TlNiO3 (R3c) by r2SCAN meta-GGA (remark: doubtful) => volume per atom 10.7 Å³/atom [experiment: TlNiO3 (P21/c): volume = 10.66 Å³/atom (diffraction)]
Ti7NiSi8 (Cm), at 12 GPa by DFT (PBE) => volume per atom 13.7 Å³/atom
CdCuB4H16 (Cmm2, no. 35) by DFT (PBEsol) => volume per atom 8.0 Å³/atom
rock-salt RbF (Fm-3m), -2% biaxial strain in the (110) plane by PET-MAD-S 1.6 (machine-learned potential) => volume per atom 21.8 Å³/atom [experiment: unstrained RbF (Fm-3m): volume = 22.43 Å³/atom (diffraction)]